Simulation summary

[r²SCAN] KLaTiO4 (P4/nmm), +1.6% biaxial strain in the (001) plane: strain energy Es = 3.602 meV/atom, avg. in-plane stress (+ = tension) = 2.650 GPa
[optB88-vdW] orthorhombic GeS (remark: doubtful: it includes the strain energy of another functional's geometry): ΔE relative to the B1 phase = -51.01 meV/atom
[PBEsol] CaPt₂P₂ (I4/mmm, tetragonal): formation energy from the elements = -0.8 eV per atom
[PBE] Ca₂RuNbO₆ (I4/m, tetragonal): D_calc = 5.072 g/cm³, mean nearest-neighbor separation = 2.085 Å, length of lattice vector a = 5.512 Å, lattice parameter c = 7.977 Å, avg. NN distance at the Ca site (12 neighbors) = 2.792 Å
[PET-OMat-S (machine-learned potential)] hexagonal LiO (P63/mmc), +1.6% uniaxial strain along [11-20]: volume = 8 A^3/atom; vs measured: unstrained LiO (P63/mmc): volume 8.37 Å³/atom (diffraction)
[GW (G0W0@LDA)] cubic BaTiO3 (Pm-3m): computed E_gap = 3.1 eV; vs measured: band gap 3.41 eV (thermal gap from high-temperature equilibrium conductivity (above 600 C), conductivity minimum vs PO2)
[TPSS] WS₃ (Pm3̄m, cubic): volume = 26 A^3/atom
[EAM (force field)] CuAl2 (Fm-3m), on the lattice of PtAl2 (remark: without LO-TO splitting): ω_max(Γ) = 237 cm^-1
[PBE] Al3As2Sb (P3m1), +3% shear strain between [11-20] and [1-100]: electron effective mass m* = 0.09 m₀
[LDA] Al₂B₄N₅P (Cm, monoclinic): volume = 10 A^3/atom
[PBEsol] OsRuAl4 (C2/m): d_min(Os–first shell) = 2.595 Å, maximum first-shell bond length around osmium = 3.141 Å
[optB88-vdW] NiAl₂ (P3̄m1, trigonal), -1.6% uniaxial deformation along [0001]: electronic density of states near the Fermi level (within about 0.2 eV) = 0.404 states/eV per atom
[LDA] CsCl-type AlRh, cell parameters taken from FeRh: Fermi-surface average of vF = 4.762 10⁵ m/s
[PBEsol] TiVO₄ (P2₁/m, monoclinic): formation energy from the elements = -2.7 eV per atom
[PET-OMat-S (machine-learned potential)] wurtzite GaN (P63mc): volume = 12 A^3/atom; vs measured: volume 11.52 Å³/atom (diffraction)
[HSE06@PBE] AsTaF₈ (Cmmm, orthorhombic), cell parameters taken from SbTaF₈: computed E_gap = 4.0 eV
[PBE] K₄MnPtF₁₂ (R3̄m, rhombohedral): volume = 17 A^3/atom
[LDA] BaGe₂O₅ (P1̄, triclinic): computed minimum direct energy gap = 2.316 eV
[r²SCAN] Li2MnO2 (Immm) (remark: not the ground state; doubtful: the run may have ended in a false, metastable or unconverged electronic or spin state): magnetization M = 0.6 μB per atom
[r²SCAN+SOC] LiAgAsCl (Pmmn, orthorhombic) (remark: doubtful: it includes the strain energy of another functional's geometry): formation energy from the elements = -0.7 eV per atom
[revTPSS] NbTi₃O₈ (C2/m, monoclinic): largest on-site spin moment = 0.214 μ_B
[PBE] CrB-type CaSi (Cmcm, orthorhombic): min. optical phonon freq. at Γ (imag. as negative) = 142.8 cm^-1
[MACE-MPA-0+D3(BJ) (machine-learned potential)] Na3GaO3 (C2/m): formation energy from the elements = -1.8 eV per atom
[PBE] SnPb2Ge3 (I-4m2), +1.5% biaxial strain in the (001) plane: volume = 33 A^3/atom
[r²SCAN] WSeTe, two-dimensional structure, +2.25% uniaxial strain along the shortest lattice vector (remark: doubtful): electron affinity = 4.2 eV
[optB88-vdW] BaLaCuBO₅ (P4bm, tetragonal), strained +1.5% in shear between [001] and [100]: electronic density of states near the Fermi level (within about 0.4 eV) = 0.105 states/eV per atom
[PW91] ScInN2 (P4/mmm), -3% uniaxial strain along [110]: computed minimum direct energy gap = 0.744 eV
[HSE06@PBE] Ge₃Si₃N₈ (Pm, monoclinic), -0.5% uniaxial deformation along [100]: computed E_gap = 4.6 eV
[mBJ] monoclinic NiWO₄, ↑↓↑↓ spin stacking of (001) planes: magnetization M = 0.0 μB per atom
[PBEsol] rock-salt TiN, (001) biaxial strain, ε = +1.5%: electronic density of states near the Fermi level (within about 0.2 eV) = 0.420 states/eV per atom, Fermi-surface average of vF = 7.069 10⁵ m/s, strain energy Es = 8.280 meV/atom, avg. in-plane stress (+ = tension) = 9.680 GPa
[PBEsol] LaY₅Ta₂O₁₄ (C2/m, monoclinic): volume = 13 A^3/atom
[AM05] PtPd₂NiSi₄ (Pm, monoclinic): electronic density of states near the Fermi level (within about 0.2 eV) = 0.302 states/eV per atom